{"compound": "tin(II) selenide", "space_group": "#198", "method": "DFT (PBE)", "volume [A^3/atom]": 33.9, "measured": "SnSe (Fm-3m): volume 27.27 Å³/atom (diffraction)"}
{"compound": "ZrFeCoAl", "space_group": "F-43m", "method": "r2SCAN meta-GGA", "volume [A^3/atom]": 14.2}